How well do first-principles methods describe C20H14F4I2N2O4 (P-1)?

Volume. Calculations give 11.36 Å³/atom with r2SCAN+rVV10. Measurements give 12.37 Å³/atom (173 K, diffraction).